* RbTlTe in Pnma: GGA-PBEsol atomic volume 40.7 Å³ per atom
* Bi<sub>2</sub>Pt in I4/mmm, tetragonal: GGA-PBE atomic volume 26.1 Å³ per atom; vs experimental value: Bi2Pt (Pa-3): volume = 25.09 Å³/atom (diffraction)